{"formula": "NaAuO2", "sg": "Cmcm, no. 63", "xc": "PET-OMat-S (machine-learned potential)", "volume [Å³ per atom]": 16}
{"formula": "BaSrMn2O6", "sg": "P-6m2", "xc": "DFT-PBE", "remark": "doubtful: the gap is so narrow that the bands may be crossed or inverted", "calculated band gap [eV]": 0.1}
{"formula": "ScAlIn2N4", "sg": "P2/m, no. 10", "case": "+1% biaxial strain in the (001) plane", "xc": "hybrid DFT (HSE06)", "calculated smallest direct gap [eV]": 2.120}
{"formula": "cubic perovskite RbZnF3", "sg": "Pm-3m, no. 221", "case": "+2.25% shear strain between [110] and [001]", "xc": "SevenNet-0 (machine-learned potential)", "energy relative to the unstrained cell [meV/atom]": 0.766, "shear stress [GPa]": 0.742}
{"formula": "Cd3ZnTe4", "sg": "Pm", "xc": "HSE06@PBE", "calculated band gap [eV]": 1.5}
{"formula": "Ti2SiGeO8", "sg": "Imm2, no. 44", "xc": "DFT-PBEsol", "volume [Å³ per atom]": 9}
{"formula": "Pd5IrGeSi2", "sg": "Amm2, no. 38", "case": "-3% biaxial strain in the (010) plane", "xc": "DFT (r2SCAN)", "volume [Å³ per atom]": 14}
{"formula": "TiSe2", "case": "sheet", "xc": "DFT-PBE", "density of states within about 0.2 eV of the Fermi level [states/eV per atom]": 0.274, "mean in-plane Young's modulus of the sheet [N/m]": 58.05}
{"formula": "SrPbZr2O6", "sg": "P4/mmm, no. 123", "xc": "optB88-vdW", "remark": "doubtful", "mean electron mass [electron masses]": 0.85}
{"formula": "Pb4Te3Se", "sg": "Pm-3m, no. 221", "case": "on the lattice of Ba4Te3Se", "xc": "MACE-MPA-0 (machine-learned potential)", "remark": "without LO-TO splitting", "top optical phonon [cm⁻¹]": 54}
{"formula": "ZrS2", "sg": "Pca21", "expt.": "ZrS2 (P-3m1): bulk modulus = 32.7 GPa (powder, synchrotron XRD without pressure medium)", "xc": "DFT-PBEsol", "bulk modulus [GPa]": 93}
{"formula": "La4Rh3", "sg": "I-43d, no. 220", "case": "+1.5% biaxial strain in the (110) plane, other dimensions held", "xc": "DFT (r2SCAN)", "density of states within about 0.4 eV of the Fermi level [states/eV per atom]": 0.555, "energy relative to the unstrained cell [meV/atom]": 4.312, "mean in-plane stress, positive in tension [GPa]": 1.877}
{"formula": "Cu2Se", "sg": "Pn-3m, no. 224", "expt.": "Cu2Se (cubic C1, Fm-3m): density = 6.84 g/cm³", "xc": "DFT (r2SCAN)", "density [g/cm³]": 4.928, "mean distance to the nearest neighbour [Å]": 2.242, "lattice constant a [Å]": 5.178, "mean distance from the Se site to its 4 nearest neighbours [Å]": 2.242}
{"formula": "WMoO6", "sg": "P21/m, no. 11", "case": "+2.25% biaxial strain in the (001) plane", "xc": "rev-vdW-DF2", "calculated smallest direct gap [eV]": 2.410}
{"formula": "PtNiGe2", "sg": "P21/m", "case": "+1% biaxial strain in the (001) plane", "xc": "PET-OMat-S (machine-learned potential)", "volume [Å³ per atom]": 15}
{"formula": "GaAlO3", "sg": "R3m, no. 160", "expt.": "GaAlO3 (alloy, R-3c): band gap = 6.45 eV (film, XPS energy-loss onset)", "xc": "hybrid DFT (HSE06)", "calculated smallest direct gap [eV]": 4.524}
{"formula": "KLiAu2S2", "sg": "Amm2", "case": "-0.8% biaxial strain in the (001) plane", "xc": "DFT-PBE", "lowest optical phonon at the zone centre (negative if imaginary) [cm⁻¹]": -170.2}
{"formula": "W4S5Se3", "sg": "P3m1", "case": "-3% biaxial strain in the (0001) plane", "xc": "PBE+D3(BJ)", "mean electron mass [electron masses]": 0.51}
{"formula": "ZnGa2Se4", "sg": "C2, no. 5", "xc": "PET-OMat-S (machine-learned potential)", "volume [Å³ per atom]": 25}
{"formula": "In2PAs", "sg": "Pmn21", "xc": "DFT (r2SCAN)", "volume [Å³ per atom]": 27}
{"formula": "SrFe2HfO6", "sg": "R32, no. 155", "xc": "DFT-PBEsol", "lattice constant a [Å]": 5.365, "lattice constant c [Å]": 12.74, "density [g/cm³]": 7.434, "mean distance to the nearest neighbour [Å]": 1.984}
{"formula": "Ga2AlSb3", "sg": "Imm2, no. 44", "case": "at 3 GPa", "xc": "DFT-PBE", "remark": "without LO-TO splitting", "top optical phonon [cm⁻¹]": 324}
{"formula": "PrBiTe2Cl2", "sg": "P4mm, no. 99", "xc": "DFT-PBEsol", "largest spin moment on one atom [μB]": 2.038}
{"formula": "GeZrO3", "sg": "Pm-3m, no. 221", "case": "on the lattice of SnZrO3", "xc": "LAK", "shear modulus (Hill average) [GPa]": 66.33, "Young's modulus (Hill average) [GPa]": 172.5, "elastic constant C11 [GPa]": 273.4, "elastic constant C12 [GPa]": 78.82, "elastic constant C44 [GPa]": 51.10}
{"formula": "La2Sb", "sg": "I4/mmm, no. 139", "case": "-0.8% biaxial strain in the (001) plane", "expt.": "unstrained La2Sb (I4/mmm): volume = 32.32 Å³/atom (diffraction)", "xc": "PET-OMAD-S (machine-learned potential)", "volume [Å³ per atom]": 31}
{"formula": "BaSnHfTiO6", "sg": "F-43m, no. 216", "xc": "DFT-PBEsol", "calculated band gap [eV]": 2.2}
{"formula": "Cr3PtN", "sg": "Pm-3m, no. 221", "case": "+1.2% biaxial strain in the (111) plane", "xc": "DFT-PBEsol", "net moment [μB per atom]": 0.2}
{"formula": "Ge2SSe", "case": "atomically thin sheet, -2.4% biaxial strain in its plane", "xc": "DFT-PBEsol", "calculated band gap [eV]": 0.9}
{"formula": "Ti3TaNb4Ru8", "sg": "P4mm, no. 99", "case": "+1% biaxial strain in the (100) plane", "xc": "DFT (r2SCAN)", "density of states within about 0.4 eV of the Fermi level [states/eV per atom]": 0.712, "mean in-plane stress, positive in tension [GPa]": 4.386}
{"formula": "HfOs2", "sg": "P63/mmc", "case": "+1.5% uniaxial strain along [11-20], other dimensions held", "xc": "MACE-MPA-0 (machine-learned potential)", "energy relative to the unstrained cell [meV/atom]": 4.480, "uniaxial stress, positive in tension [GPa]": 5.609}
{"formula": "LaIr3Ge2", "sg": "P6/mmm, no. 191", "case": "+1.5% uniaxial strain along [1-100]", "xc": "DFT (r2SCAN)", "density of states within about 0.2 eV of the Fermi level [states/eV per atom]": 0.293, "energy relative to the unstrained cell [meV/atom]": 3.295, "uniaxial stress, positive in tension [GPa]": 3.930}
{"formula": "GeSi2N4", "sg": "P21/m, no. 11", "case": "-1% biaxial strain in the (001) plane", "xc": "vdW-DF", "hole mass (harmonic mean over directions) [m_e]": 1.171}